First-principles data

Q: What does SOGGA give for SrLaAg$_2$P$_2$ (space group P-3m1)?
A: The N(E) within ~0.2 eV of E$_F$ is 0.385 states/eV per atom.

Task: estimate the HSE result for Lu$_2$ZnTiO$_6$ (space group R-3) (fixed La$_2$ZnTiO$_6$ cell).
Answer: theoretical band gap 4.83 eV

Q: What does HSE06+BSE give for K2MgH3F (space group Immm) (at 1.5 GPa)?
A: The binding energy E$_{bind}$ of the lowest momentum-direct exciton is 0.831 eV, the excitation energy of the lowest-lying bright excitonic state is 4.298 eV and the n$_{BSE}$(589 nm) is 1.884.

Q: What does GGA-PBEsol give for SrCdO2 (space group P4/mmm) (on the lattice of SrCuO2)?
A: The N(E) within ~0.2 eV of E$_F$ is 0.150 states/eV per atom.

Task: estimate the DFT-LDA result for SnCl2 (space group C2/m) (+2.4% biaxial strain in the (100) plane).
Answer: theoretical E$_g$ (direct) 2.308 eV
Measurements on unstrained SnCl2 (Pnma) find a band gap of 3.9 eV.

Q: What does AM05 give for K$_2$CdSnS$_4$ (space group C2)?
A: The V/N is 29.2 A^3/atom.

Q: What does AM05 give for 1T-PdTe$_2$ (-2.25% strain applied along the [0001] axis)?
A: The V/N is 24.1 A^3/atom.
Experiment gives unstrained PdTe2 (P-3m1) a volume of 23.90 Å³/atom (113 K, diffraction).

Q: What does HISS give for Sn2Ge2Te7Se (space group P1) (remark: doubtful: it relaxed to a cell whose proportions differ from the given one's by over 8%)?
A: The theoretical band gap is 0.88 eV.